Simulation summary

CoNiSi4 [R-3m], (01-12) surface, no spin by DFT (r2SCAN) → WF 4.99 eV
AlN [P4₃32, cubic] by hybrid DFT (HSE06) → calculated Eg 1.58 eV [expt.: AlN (wurtzite, P63mc): band gap = 6.2 eV (300 K, direct)]
Hf3Mo [R-3m] by DFT (r2SCAN) → bulk modulus K 132 GPa
LiY₆Al₃S₁₄ [P3, trigonal] by DFT (r2SCAN) → atomic volume 20.6 Å3/atom
Pb₄Bi₂Te [R3̄m, rhombohedral] by DFT (r2SCAN) → density ρ 9.27 g/cm3, decomposition energy (negative if stable) 31 meV atom⁻¹, electronic density of states at the Fermi level N(EF) 0.06 per eV per atom
ThAl₄C₄ [P3̄m1, trigonal] by DFT (r2SCAN) → formation enthalpy -0.25 eV/atom
ordered SnTe₀.₅Se₀.₅ [Pmc2₁, orthorhombic], temperature: 300 by r2SCAN+rVV10 → lattice thermal conductivity κL in the c direction at 300 K from the phonon BTE with the r2SCAN functional 0.67 W/(m·K)
PtSiS [P2₁3, cubic], temperature: 300 by Boltzmann equation in r2SCAN+rVV10 → mean phonon thermal conductivity κph at 300 K calculated using r2SCAN with van der Waals corrections 44.5 W/(m·K), lowest directional κL at 300 K (r2SCAN, phonon BTE) 44.53 W/(m·K), ratio of maximum to minimum directional lattice thermal conductivity at 300 K from the Boltzmann transport equation with the r2SCAN functional 1.00, r2SCAN Boltzmann-equation mean phonon linewidth relative to frequency at 300 K 0.23 %, relative coherence contribution to the lattice thermal conductivity at 300 K (BTE, r2SCAN) 0.15 %
AcBiO₄ [Cmc2₁, orthorhombic] by an independent-particle absorption spectrum (r2SCAN, shifted to HSE06's gap) → calculated optical absorption edge minus bandgap 0.10 eV
NaRhS2 [R-3m] by DFT (r2SCAN) → density ρ 4.47 g/cm3, decomposition energy (negative if stable) 10 meV atom⁻¹, atomization energy per atom 4.04 eV/atom
YAgO₂ [R3̄m, rhombohedral] by hybrid DFT (HSE06) → calculated minimum direct energy gap 3.78 eV
ordered Ge₃Sb₁.₅As₀.₅ [Pm, monoclinic] by r2SCAN+rVV10 → atomic volume 26.7 Å3/atom
hexagonal WC by DFT (r2SCAN) → formation enthalpy -0.18 eV/atom [expt.: formation enthalpy = -40.1 kJ/mol (at 298 K, by combustion calorimetry)]
KAgGeS₃ [Pc, monoclinic] by revTPSS → formation enthalpy -0.57 eV/atom
Ba3ScBi3 [C2/m] by r2SCANh → atomic volume 43.8 Å3/atom
CsLuHgTe₃ [Cmcm, orthorhombic] by HSEsol → static dielectric constant ε0 13.3
NbF4 [I4/mmm], temperature: 300 by r2SCAN+rVV10 → four-phonon contribution to the total scattering rate of heat-carrying phonons at 300 K (BTE, r2SCAN) 30.9 %, cutoff MFP giving half of the total lattice thermal conductivity at 300 K by the BTE with the r2SCAN meta-GGA 4.4 nm
CsSnH₃ [R3m, rhombohedral] by r2SCAN+rVV10 → density ρ 3.92 g/cm3, decomposition energy (negative if stable) 49 meV atom⁻¹, atomization energy per atom 2.39 eV/atom
PbSb3OSe4F [C2/m] by HSE06+D3 → atomic volume 23.0 Å3/atom
CuAu₃Ga₂Al₂Te₈ [P4̄, tetragonal], temperature: 300 by DFT (r2SCAN) → r2SCAN Boltzmann-transport lattice thermal conductivity κl along the best-conducting direction at 300 K 0.37 W/(m·K), Tr(κL)/3 of the isotopically pure material at 300 K (BTE, r2SCAN functional) 0.35 W/(m·K), four-phonon contribution to the total scattering rate of heat-carrying phonons at 300 K (BTE, r2SCAN) 26.6 %, cutoff MFP giving half of the total lattice thermal conductivity at 300 K by the BTE with the r2SCAN meta-GGA 3.7 nm, phononic thermal conductivity κph parallel to the crystallographic a axis at 300 K from the BTE at the r2SCAN level 0.37 W/(m·K), phonon thermal conductivity along b at 300 K from r²SCAN Boltzmann transport calculations 0.37 W/(m·K)
AcMg₂Ag₄ [I4/mmm, tetragonal], spin-orbit: if heavy by the Boltzmann equation for a metal (on r2SCAN's electron-phonon coupling, with PBEsol's spin-orbit correction) → phonon contribution to the electrical resistivity at 300 K at the r2SCAN level, with any spin-orbit coupling (SOC) correction included 19.02 μΩ·cm, lowest principal value of ρe-ph at 300 K from r2SCAN with any correction for spin-orbit interaction 17.91 μΩ·cm, ρ_max/ρ_min over directions (r2SCAN, SOC-corrected where applicable) 1.10, r2SCAN electron mean free path at 300 K, including any spin-orbit correction 8.1 nm, electron momentum relaxation time at 300 K (Drude model) 10.6 fs, 300 K resistivity of 8-nm-wide square nanowires from r2SCAN, corrected for spin-orbit interaction where applicable 31.9 μΩ·cm
ordered Hf₀.₅Ti₀.₅S₃ [Pm, monoclinic] by HSE06+D3 → calculated minimum direct energy gap 1.50 eV, density ρ 4.70 g/cm3, decomposition energy (negative if stable) 15 meV atom⁻¹
LiCd3 [Pm-3m] by DFT (r2SCAN) → bulk modulus K 46 GPa
chalcopyrite GaSb₀.₅As₀.₅ by r2SCAN's bands fitted to HSE06's (with spin-orbit coupling) → energy gap Eg of the band structure used, at the HSE06+SOC level 0.97 eV